Calculated properties

We ran EAM (force field) on CoMg2 in P-3m1 and found that its bulk modulus is 62 GPa.
When MgSiN2 in P3m1 is calculated with PET-OMAD-S (machine-learned potential), the bulk modulus is 157 GPa. In experiments on MgSiN2 (Pna21), the bulk modulus is 184 GPa (powder).
When AlGaInSb3 in P3m1, no. 156 is calculated with GGA-PBE, the bulk modulus is 43 GPa.
We ran GGA-PBEsol on wurtzite AlN in P63mc and found that its bulk modulus is 201 GPa. Measurements on it find a bulk modulus of 202 GPa (wurtzite).
When rock-salt strontia in Fm-3m, no. 225 is calculated with r²SCAN, the bulk modulus is 94 GPa. As measured, it has a bulk modulus of 89 GPa.
When BaCaSn2O6 in Fm-3m is calculated with SevenNet-0 (machine-learned potential), the bulk modulus is 140 GPa.
When AlInAsSb in Pmm2, no. 25 (on the lattice of GaAlAsSb) is calculated with GGA-PBE, the bulk modulus is 76 GPa.
We ran MACE-MPA-0 (machine-learned potential) on TiGeSi2O8 in Immm, no. 71 and found that its bulk modulus is 242 GPa.
We ran PET-OMat-S (machine-learned potential) on bcc antimony and found that its bulk modulus is 62 GPa. When Sb (R-3m) is measured, the bulk modulus is 39.7 GPa (298 K, high-pressure X-ray diffraction).
We ran PET-OMat-S (machine-learned potential) on Ti2Ta3C5 in C2/m, no. 12 and found that its bulk modulus is 287 GPa.
When Pb3SeTe2 in P-3m1, no. 164 is calculated with LDA, the bulk modulus is 53 GPa.
We ran LDA on lanthanum monotelluride in Pm-3m, no. 221 and found that its bulk modulus is 70 GPa. When LaTe (Fm-3m) is measured, the bulk modulus is 55 GPa.